hybrid DFT (HSE06) gives PtPd2Al (Fmmm, No. 69) a computed bandgap of 0.00 eV. DFT (PBEsol) predicts that NaAsSe2 (R-3m) has a computed bandgap of 0.69 eV. In the lab, NaAsSe2 (gamma, monoclinic Pc) shows a band gap of 1.87 eV (powder, 300 K, diffuse reflectance). hybrid DFT (HSE06) gives zinc-blende CdS (F-43m) a computed bandgap of 2.10 eV. Measurements on it find a band gap of 2.5 eV (cubic, 298 K). DFT (r2SCAN) predicts that In2Ga2AlAs5 (R3m, No. 160) (at the lattice parameters of In2Ga2AlP5) has a computed bandgap of 0.87 eV. hybrid DFT (HSE06) predicts that ordered ZnSe0.375Te0.625 (P3m1, No. 156) has a computed bandgap of 1.50 eV. DFT-LDA predicts that TaWS3Te (P3m1, No. 156) has a computed bandgap of 0.00 eV. optPBE-vdW gives zirconium monosilicide (Pm-3m, No. 221) a computed bandgap of 0.00 eV. In experiments on ZrSi (B27, Pnma), the band gap is 0 eV (metallic, no gap). r2SCAN+D3(BJ) gives YHSe2 (P21/m, No. 11) a computed bandgap of 1.98 eV. rSCAN gives ScNaS2 (R-3m) a computed bandgap of 2.04 eV. hybrid DFT (HSE06) gives GaTiO (P4/nmm) a computed bandgap of 0.00 eV. DFT (r2SCAN) predicts that Al3N2As (I-4m2) (on the lattice of Al3N2P) has a computed bandgap of 0.00 eV. DFT-LDA gives Cs2TiSe3 (Cmcm, No. 63) a computed bandgap of 0.87 eV. hybrid DFT (HSE06) gives WRuIr2 (Amm2, No. 38) a computed bandgap of 0.00 eV. DD-r2SCANH predicts that MgTe (F-43m) (-3% biaxial strain in the (111) plane) has a computed bandgap of 3.85 eV. As measured, unstrained MgTe (zincblende, F-43m) has a band gap of 3.4 eV (direct, low temperature). GW (G₀W₀@HSE06) gives K3Ta2PO9 (P-3m1, No. 164) a computed bandgap of 4.28 eV. B3LYP gives BeHgZn2S4 (R3m, No. 160) a computed bandgap of 2.20 eV.